When ordered RbIn₀.₅Al₀.₅F₃ (P1̄) is calculated with HSE06, the calculated E_gap is 5.2 eV.
We ran HSE06 on Ca₇Mg₅Te₄O₂₄ (R3) and found that its calculated E_gap is 5.0 eV.
We ran DD-r²SCANH with spin-orbit coupling on delafossite copper gallium oxide and found that its calculated E_gap is 2.9 eV. When CuGaO2 (R-3m) is measured, the band gap is 2.55 eV (powder, optical absorption).
When Rb₂NaSc(BO₃)₂ (P3̄m1) is calculated with HSE06, the calculated E_gap is 5.6 eV.